tetragonal AlMg2CuS4 (I-42m, No. 121) by PBEsol -> elastic constant C33 95.72 GPa, elastic constant C44 30.27 GPa, Γ-point frequency of the computational cell's topmost phonon branch 419.7 cm⁻¹, isotropic Poisson ratio (VRH) 0.350, longitudinal sound speed in the polycrystalline material 6.114 km/s, S-wave velocity of the polycrystalline material 2.939 km/s
monoclinic SnSi4C (Cm, No. 8) by HSE06 -> atomic volume 19 A^3/atom
monoclinic ordered Ga0.25Al0.75N (C2/m, No. 12), external pressure of 4 GPa by HSE06+BSE -> refractive index at λ = 589 nm from the Bethe–Salpeter equation 2.377
orthorhombic TlPt5 (Cmmm, No. 65) by PBEsol -> θD from the mean sound velocity 203.9 K
In3PAsSb (Cm) by HSE06 -> atomic volume 30 A^3/atom
MgScZr (P3m1) by PBEsol -> intrinsic resistivity at 300 K 80 μΩ cm
L21 GaIr2Mn by HSE12 -> electronic density of states near the Fermi level (within about 0.2 eV) 0.233 states/eV per atom, spin polarisation of the electronic states near the Fermi level 38.45 %, maximum atom-resolved spin moment 4.199 μB
tetragonal CuPt3Mn2 (P4/mmm, No. 123) by PBEsol -> mass density 15.39 g/cc, average nearest-neighbour interatomic distance 2.647 angstrom, a-axis lattice constant 2.748 angstrom, c-axis length 10.84 angstrom, average of the 12 shortest interatomic distances from the Pt site 2.685 angstrom
orthorhombic Ga4Pt2ZrHf (Amm2, No. 38), external pressure of 8 GPa by PBEsol -> atomic volume 16 A^3/atom
monoclinic Al2GaScN4 (P2/m, No. 10) by HSE06 -> calculated minimum vertical band gap 3.111 eV
cubic SnCs2H6 (Fm-3m, No. 225) by PBEsol -> minimum optical phonon frequency ω_min at the Γ point (imaginary modes negative) 63.45 cm⁻¹
monoclinic AuAgCl4 (C2/c, No. 15) by LDA -> atomic volume 22 A^3/atom [observed: volume 24.88 Å³/atom (diffraction)]